PBE predicts that Ga$_{4}$C (#166) (ε$_{biax}$ = +1% in the (0001) plane) has an atomic volume of 20.1 Å^3/atom.
PBE gives Zr2Al3C4 (P63/mmc) (+1% uniaxial strain along [11-20]) a calculated bandgap of 0.00 eV.
PET-MAD-S 1.6 (machine-learned potential) predicts that InAs (#194) has a G$_{VRH}$ of 14.11 GPa, a Hill Young's modulus E$_{H}$ of 39.54 GPa and an E − E$_{WZ}$ of 291.6 meV/atom. As measured, InAs (F-43m) has a shear modulus of 28 GPa and a Young's modulus of 74 GPa.
PBE+D3(BJ) predicts that VPt3Se8 (P2/m) has an atomic volume of 20.0 Å^3/atom.
LDA predicts that PbSnSSe (#25) (ε$_{biax}$ = -2.25% in the (001) plane) has a lowest zone-center optical phonon frequency (negative if imaginary) of 46.30 cm-1.
PBE predicts that Ge$_{2}$BiSbTe$_{5}$ (#1) (ordered, space group P1, 33% unlike pairs) has an atomic volume of 32.8 Å^3/atom.
PET-MAD-S 1.6 (machine-learned potential) predicts that Zr$_{2}$NbV$_{2}$Re (#12) has a lowest zone-center optical phonon frequency (negative if imaginary) of 128.3 cm-1.
AM05 predicts that an ultrathin sheet of Ti$_{2}$GeO$_{2}$ (remark: doubtful) has a work function Φ of 5.10 eV.
PBE predicts that GeHfN2 (R-3m) (remark: doubtful) has a formation enthalpy of -0.54 eV atom⁻¹.
rev-vdW-DF2 predicts that rock-salt PbSe (#225) (relaxed from the rocksalt structure) has an a-axis length of 6.168 Å, a theoretical density of 8.099 g/cc, an average nearest-neighbor distance of 3.084 Å and a minimum Pb–neighbor distance d$_{min}$ of 3.084 Å. Measurements on it find a = 6.152 Å (rock-salt) and a density of 8.15 g/cm³ (300 K).
rigid-ion Morse (force field) predicts that LiNbO3-type MgTiO$_{3}$ has an atomic volume of 10.3 Å^3/atom. As measured, MgTiO3 (R-3) has a volume of 10.25 Å³/atom (diffraction).
PBEsol gives WMoO$_{6}$ (#139) an atomic volume of 13.7 Å^3/atom.
WC gives Ni$_{6}$CdAlC$_{2}$ (#123) a density of states N(E) averaged over approximately E$_{F}$ ± 0.2 eV of 0.551 states/eV per atom.
PBEsol predicts that Sr2ZrTiO6 (Amm2) has a lowest zone-center optical phonon frequency (negative if imaginary) of 71.35 cm-1 and an average high-frequency dielectric constant of 4.949.
PBE gives Mo2CoNiP2 (P-62m) (+1.5% shear strain between [0001] and [1-100]) a calculated bandgap of 0.00 eV.
PBE gives Sc$_{2}$GaAlO$_{6}$ (#187) (+1.6% strain along [0001], no Poisson relaxation) a conduction-band effective mass of 0.55 m0.
PBE gives MgCdZnTe$_{3}$ (#156) a second-order elastic constant C$_{13}$ of 23.52 GPa, a second-order elastic constant C$_{33}$ of 66.68 GPa and a second-order elastic constant C$_{44}$ of 12.84 GPa.
LDA predicts that NbGe$_{2}$ (#70) (keeping the NbSi$_{2}$ lattice) has a total DOS at the Fermi energy of 0.405 states/eV per atom.
PBE gives Zr$_{3}$Co$_{2}$Ge$_{3}$ (#63) an a-axis length of 3.921 Å, a b-axis length of 10.20 Å and a length of lattice vector c of 13.23 Å.
PBE predicts that TiSiC$_{2}$ (#186) (uniaxial [1$\bar{1}$00] strain of -3%) (remark: without LO-TO splitting) has an ω$_{max}$(Γ) of 788 cm-1.
PBEsol gives CoNi$_{3}$CuAl$_{5}$ (#99) a calculated bandgap of 0.00 eV.
r²SCAN predicts that Ca2ZrHfO6 (Fm-3m) (remark: doubtful) has a hole effective mass (harmonic mean over directions) of 1.280 m0.
LDA predicts that CdMnTe$_{2}$ (#123) (remark: not the ground state) has a formation enthalpy of -0.06 eV atom⁻¹.
r²SCAN predicts that Mn$_{5}$FeSn$_{2}$ (#38) (ε$_{biax}$ = +2.4% in the (010) plane, all other strains zero) has a density of states N(E) averaged over approximately E$_{F}$ ± 0.2 eV of 0.809 states/eV per atom, a spin polarization near the Fermi level of -29.87 % and a highest spin moment of any atom of 3.312 Bohr magnetons.
PET-OMAD-S (machine-learned potential) predicts that Sn2HfGeSi2N8 (Pm) (+1.6% biaxial strain in the (001) plane) has an energy difference ΔE with respect to the unstrained lattice of 4.997 meV/atom and a mean in-plane stress (negative in compression) of 3.616 GPa.
r²SCAN predicts that CoNi$_{4}$Si$_{10}$ (#87) (ε$_{biax}$ = +1% in the (001) plane) (remark: doubtful) has an energy difference ΔE with respect to the unstrained lattice of 1.620 meV/atom.
PBE+U gives Sr2MnMoO6 (P21/c) an atomic volume of 13.3 Å^3/atom. Experimentally, it has a volume of 12.81 Å³/atom (diffraction).
SevenNet-l3i5 (machine-learned potential) predicts that Mg2ZrTiO6 (Fm-3m) has a formation enthalpy of -2.45 eV atom⁻¹.
r²SCAN gives GeSi5 (P3m1) a theoretical density of 2.877 g/cc, an average nearest-neighbor distance of 2.360 Å, an a-axis length of 3.871 Å, a length of lattice vector c of 9.479 Å and an average distance from the Ge site to its 4 nearest neighbors of 2.387 Å.
PBEsol predicts that NbN (#109) has an atomic volume of 10.7 Å^3/atom. Measurements on NbN (Fm-3m) find a volume of 10.50 Å³/atom (diffraction).
LDA gives LaOCl (#129) (remark: without LO-TO splitting) an ω$_{max}$(Γ) of 472 cm-1.
PBE+D3(BJ) predicts that TaW3S6Te2 (P3m1) has an a-axis length of 3.231 Å, a length of lattice vector c of 25.29 Å, a theoretical density of 8.572 g/cc, an average nearest-neighbor distance of 2.484 Å, a shortest center-to-vertex distance in the S coordination polyhedron of 2.405 Å and a longest center-to-vertex distance in the S coordination polyhedron of 2.430 Å.